DFT results

At the GGA-PBEsol level, FeCo4Ga3 (R-3m) (-2% biaxial strain in the (0001) plane) shows a volume of 11.0 Å³ per atom.

According to r²SCAN, TiNi2Pt (P4/mmm, No. 123) ((001)-plane biaxial strain: +3%) has a volume of 13.1 Å³ per atom.

At the r²SCAN level, IrNi3Ag6Al2 (P3m1) shows a volume of 14.8 Å³ per atom.

According to HSE, AgP3O8 (C2/m, No. 12) has a volume of 12.6 Å³ per atom.

According to mBEEF, TiPtAl2 (P4/mmm, No. 123) has a volume of 15.0 Å³ per atom.

According to GGA-PBEsol, Cd3HgS4 (R3m, No. 160) ((11-20)-plane biaxial strain: +3%) has a volume of 25.7 Å³ per atom.

According to HSE, CdHg3Zn4Se8 (P3m1, No. 156) ((10-10)-plane biaxial strain: +1.6%) has a volume of 26.6 Å³ per atom.

According to GGA-PBEsol, Cs2Ru4As3P (Amm2, No. 38) has a volume of 23.2 Å³ per atom.

At the GGA-PBEsol level, CuCoSnSe4 (Imma, No. 74) shows a volume of 20.3 Å³ per atom.

At the PET-OMAD-S+D3(BJ) (machine-learned potential) level, C4H7BrINS2 (Cc, No. 9) (under 3 GPa pressure) shows a volume of 11.2 Å³ per atom. As measured, C4H7BrINS2 (Cc) at ambient pressure has a volume of 14.56 Å³/atom (293 K, diffraction).

At the GGA-PBEsol level, L21 Ni2CuSn shows a volume of 12.8 Å³ per atom. Experiment gives it a volume of 13.05 Å³/atom (diffraction).

According to PET-MAD-S 1.6 (machine-learned potential), Zn3Hg5Se4Te4 (Cm, No. 8) (P1 atomic arrangement with 50% mixed pairs) has a volume of 29.8 Å³ per atom.

According to AM05, Cs2InSb (P2_1/m, No. 11) (uniaxial strain ε = +1% along [010]) has a volume of 48.5 Å³ per atom.

According to GGA-PBEsol, RuCo6Ag3 (P3m1, No. 156) (uniaxial strain ε = +3.6% along [1-100]) has a volume of 12.9 Å³ per atom.

According to SevenNet-0 (machine-learned potential), Ga2Al2NP3 (P3m1, No. 156) has a volume of 18.2 Å³ per atom.

According to HSE06+D3, C3H5N9 (P-1, No. 2) ((001)-plane biaxial strain: +3%) has a volume of 10.2 Å³ per atom. Measurements on unstrained C3H5N9 (P-1) find a volume of 9.92 Å³/atom (150 K, diffraction).

According to PET-OMAD-S (machine-learned potential), Bi3SbS3 (P2_1/m, No. 11) has a volume of 29.8 Å³ per atom.

According to r²SCAN, NiCu5Sn2 (Pmm2, No. 25) has a volume of 13.7 Å³ per atom.

At the rev-vdW-DF2 level, BiTaSe4 (C2/m, No. 12) shows a volume of 26.2 Å³ per atom.

According to PET-OMat-S (machine-learned potential), Ag3Pd3InSb (Imm2) (+1.2% biaxial strain in the (010) plane) has a volume of 18.2 Å³ per atom.

According to WC, Pb5ZnS3Te3 (P3m1, No. 156) has a volume of 27.5 Å³ per atom.

At the PET-OMat-S (machine-learned potential) level, Be2Zn2STe3 (R3m, No. 160) shows a volume of 23.7 Å³ per atom.

At the PET-OMat-S+D3(BJ) (machine-learned potential) level, Mg4Sn3S7 (Imm2, No. 44) shows a volume of 20.3 Å³ per atom.

According to CHGNet 0.3.0 (machine-learned potential), La3B2C2N2 (C2/m, No. 12) ((100)-plane biaxial strain: -0.5%) has a volume of 16.0 Å³ per atom.

At the HSE level, chalcopyrite-type ZnSnP2 ((001)-plane biaxial strain: -1%) shows a volume of 22.5 Å³ per atom.

According to GGA-PBEsol, VGaF3 (Pm-3m, No. 221) ((001)-plane biaxial strain: +2%) has a volume of 13.9 Å³ per atom.

According to GGA-PBEsol, ScIr2In (Fm-3m, No. 225) has a volume of 16.3 Å³ per atom.

At the HSE level, Ti2Ru2CoCuAl2 (P-4m2, No. 115) shows a volume of 13.2 Å³ per atom.

At the rSCAN level, In2Al4As5Sb (P3m1, No. 156) ((0001)-plane biaxial strain: +1%) shows a volume of 26.1 Å³ per atom.

At the optB88-vdW level, CoCl2 (P-3m1, No. 164) shows a volume of 20.4 Å³ per atom. In the lab, CoCl2 (R-3m) shows a volume of 21.09 Å³/atom (diffraction).

At the optB88-vdW level, SrHOCl (P6_3mc, No. 186) shows a volume of 18.5 Å³ per atom.

According to rev-vdW-DF2, N (C222_1, No. 20) (remark: doubtful: two programs disagree under rev-vdW-DF2) has a volume of 20.6 Å³ per atom.